## Ac1 Hg1 N1 in C2/m
r2SCAN+rVV10 results
cell volume per atom: 23 Å³/atom

## CuAu-ordered copper indium sulfide in P-4m2
r2SCAN+rVV10 results
cell volume per atom: 21 Å³/atom
measured: CuInS2 (I-42d): volume = 21.04 Å³/atom (diffraction)

## CaNiAl2H in Pmn21, no spin
r²SCAN results
cell volume per atom: 16 Å³/atom

## Au2 K1 Rb1 Te2 in Pmma
r2SCAN+rVV10 results
cell volume per atom: 34 Å³/atom

## Mn3 O12 Sr3 W2 in C2
r²SCAN results
cell volume per atom: 12 Å³/atom

## LaMgCoIn4 in P4/mmm
r²SCAN results
cell volume per atom: 23 Å³/atom

## tungsten tetrachloride in Fdd2
r2SCAN+U+rVV10 results
cell volume per atom: 24 Å³/atom

## AgBrCl4 in C2/c
GGA-PBE results
cell volume per atom: 31 Å³/atom